We ran r²SCAN+rVV10 on carbon diselenide (space group Pa-3, No. 205) (at p = 1.5 GPa) and found that its volume is 25.9 Å³ per atom.
When KCdInCl6 (space group P312, No. 149) is calculated with r²SCAN, the volume is 29.5 Å³ per atom.
When C24H15F6O8AsS8 (space group P-1, No. 2) is calculated with SevenNet-l3i5+D3(BJ) (machine-learned potential), the volume is 11.5 Å³ per atom.
We ran r²SCAN on La3AuO6 (space group P2/m, No. 10) and found that its volume is 15.5 Å³ per atom.
When HfScIr2 (space group Fm-3m, No. 225) is calculated with r²SCAN+rVV10, the volume is 16.9 Å³ per atom.
We ran GGA-PBEsol on ZrSeTe (space group I2_12_12_1, No. 24) (-0.5% [010] uniaxial strain) and found that its volume is 34.2 Å³ per atom.
When 1T-palladium diselenide (space group P-3m1, No. 164) (-2.4% [0001] uniaxial strain) is calculated with LDA, the volume is 18.5 Å³ per atom. Measurements on unstrained PdSe2 (Pbca) find a volume of 21.20 Å³/atom (diffraction).
We ran GGA-PBEsol on Ti4Mn3Fe (space group P4/mmm, No. 123) (+1% biaxial strain parallel to (100)) and found that its volume is 12.8 Å³ per atom.
When BaYCuTe2Se (space group Cmc2_1, No. 36) is calculated with r²SCAN, the volume is 30.1 Å³ per atom.
We ran EAM (force field) on Ni5Cu7 (space group P3m1, No. 156) (at p = 4.5 GPa) and found that its volume is 11.2 Å³ per atom.
When Ti3Sn (space group Cmcm, No. 63) is calculated with r²SCAN+D3(BJ), the volume is 17.4 Å³ per atom.
When YGaN2 (space group P3m1) is calculated with SCAN, the volume is 14.7 Å³ per atom.
When In7P2As4Sb (space group R3m, No. 160) (at p = 4 GPa) is calculated with TM, the volume is 26.5 Å³ per atom.
When Cd3Zn2Te5 (space group Cm, No. 8) (-0.8% biaxial strain parallel to (100)) is calculated with GGA-PBEsol, the volume is 31.0 Å³ per atom.
When NaAuTe2 (space group C2/m) (+1% biaxial strain in the (001) plane) is calculated with SOGGA, the volume is 31.1 Å³ per atom.
When Sc3UCo6Ge2 (space group P3m1) (+2% biaxial strain in the (0001) plane) is calculated with GGA-PBEsol, the volume is 14.0 Å³ per atom.
We ran rev-vdW-DF2 on SnAu2H8 (space group P-1, No. 2) and found that its volume is 11.4 Å³ per atom.
We ran SevenNet-l3i5 (machine-learned potential) on LuVAsO (space group Pmma) and found that its volume is 17.7 Å³ per atom.
When InPS (space group C2/m, No. 12) is calculated with r²SCAN+D3(BJ), the volume is 24.9 Å³ per atom.
We ran LDA on W2RuCo5 (space group Amm2, No. 38) (+3% [010] uniaxial strain) and found that its volume is 11.6 Å³ per atom.
We ran PET-OMat-S (machine-learned potential) on V2FeCo3 (space group C2, No. 5) (+3% biaxial strain parallel to (001)) and found that its volume is 11.9 Å³ per atom.
When MgZnTe2O8 (space group P2, No. 3) is calculated with CHGNet 0.3.0 (machine-learned potential), the volume is 11.5 Å³ per atom.
We ran GGA-PBEsol on Fe3GaN (space group Cmcm) and found that its volume is 10.2 Å³ per atom.
When PbHgSe2 (space group C2/m) is calculated with r²SCAN, the volume is 26.5 Å³ per atom.